Calculations on B1 yttrium antimonide with DFT-r2SCAN yield a cell volume per atom of 29.8 A^3/atom. When it is measured, the volume is 29.28 Å³/atom (diffraction). Calculations on WMo2N3 (No. 36) (under an applied pressure of 5 GPa) with DFT-r2SCAN yield a cell volume per atom of 9.9 A^3/atom. With DFT-PBEsol, we obtain for CuHg3S4 (No. 25) a cell volume per atom of 22.9 A^3/atom. With AM05, we obtain for L12 Ag3In a cell volume per atom of 18.1 A^3/atom. In experiments on it, the volume is 17.79 Å³/atom (diffraction). Calculations on Ba2Ag2CS (No. 187) with DFT-PBEsol yield a cell volume per atom of 23.1 A^3/atom. With SevenNet-l3i5+D3(BJ) (machine-learned potential), we obtain for zinc-blende aluminum phosphide (-1.2% equibiaxial strain in (110)) a cell volume per atom of 19.9 A^3/atom. With DFT-PBE, we obtain for Ta2Mo3Co3 (No. 38) a cell volume per atom of 14.5 A^3/atom. With DFT-PBEsol, we obtain for ordered Ga0.5Al0.5N (No. 160) a cell volume per atom of 10.9 A^3/atom. Calculations on RbCdCrF6 (Imma) with PBE+U yield a cell volume per atom of 17.4 A^3/atom. With PET-OMat-S (machine-learned potential), we obtain for Ti3Ir3GeSi2 (No. 189) a cell volume per atom of 15.0 A^3/atom. Calculations on zinc-blende molybdenum mononitride with PBE+D3(BJ) yield a cell volume per atom of 12.3 A^3/atom. As measured, MoN (P63mc) has a volume of 10.01 Å³/atom (diffraction). With DFT (LDA), we obtain for CuAu-ordered GaAs0.5P0.5 a cell volume per atom of 20.7 A^3/atom. With DFT (LDA), we obtain for Al3B5As8 (No. 8) (+1% equibiaxial strain in (010)) a cell volume per atom of 17.1 A^3/atom. With PBE+D3, we obtain for ordered AlP0.5Sb0.5 (No. 160) a cell volume per atom of 24.8 A^3/atom. Calculations on BaCaTi2O6 (No. 25) (+3% uniaxial deformation along [010]) with DFT-r2SCAN yield a cell volume per atom of 12.4 A^3/atom. Calculations on Zr2GeSiO8 (No. 82) with DFT-r2SCAN yield a cell volume per atom of 10.2 A^3/atom. With DFT-PBE, we obtain for PtNiGe2 (No. 26) (-1% uniaxial deformation along [100]) a cell volume per atom of 15.2 A^3/atom. With DFT-r2SCAN, we obtain for MgZrTa2O8 (No. 3) a cell volume per atom of 11.6 A^3/atom. With PET-MAD-S 1.6 (machine-learned potential), we obtain for hcp silver (starting from hexagonal close packing) a cell volume per atom of 17.5 A^3/atom. When Ag (P63/mmc) is measured, the volume is 17.81 Å³/atom (diffraction). With MACE-MPA-0 (machine-learned potential), we obtain for CSi7 (No. 38) a cell volume per atom of 17.7 A^3/atom. With EAM (force field), we obtain for Co7PtPd6 (P4/mmm) a cell volume per atom of 13.1 A^3/atom. With DFT-PBEsol, we obtain for ordered Ge0.25Si0.75 (No. 156) (-2.4% equibiaxial strain in (0001)) a cell volume per atom of 19.8 A^3/atom. With PBE+D3(BJ), we obtain for VSnS4 (No. 164) a cell volume per atom of 19.6 A^3/atom. With MACE-MPA-0 (machine-learned potential), we obtain for ordered ZnS0.625Se0.375 (No. 156) a cell volume per atom of 21.5 A^3/atom.